| formula | symmetry | system | experiment | functional | calculated band gap [eV] |
|---|---|---|---|---|---|
| Y2PF3 | Cmmm | - | - | HSE06@PBE | 1.87 |
| MgZnSeTe | Pmm2 | - | - | HSE06 | 2.23 |
| Sr2CdWS6 | I4/m | - | - | PBEsol | 0.00 |
| Zn$_{5}$C$_{2}$Te | P$\bar{6}$2m | -1% biaxial strain in the (0001) plane | - | BLYP+D3 | 0.28 |
| Mg$_{2}$SiGeO$_{6}$ | R3 | +1.5% biaxial strain in the (0001) plane | - | GW (G₀W₀@PBE) | 7.18 |
| CdZnS$_{2}$ | P$\bar{4}$m2 | - | - | HSE06@PBE | 2.34 |
| Cu$_{2}$NiSe$_{3}$ | P$\bar{6}$m2 | at 6 GPa | - | PBEsol | 0.00 |
| Cu6SnGe | Pmm2 | - | - | r²SCAN | 0.00 |
| cubic cesium lead trichloride | - | - | - | HSE06@PBE | 2.92 |
| Ca2AlTaO6 | I4/m | at 4 GPa | - | LDA | 4.06 |
| tungsten telluride (WTe$_{2}$) | - | 2D sheet | - | MS2 | 1.22 |
| silver aluminium telluride (AgAlTe$_{2}$) | P3m1 | - | AgAlTe2 (I-42d): band gap 2.27 eV (300 K, room-temperature measurement quoted from Tell et al.) | PBEsol | 0.00 |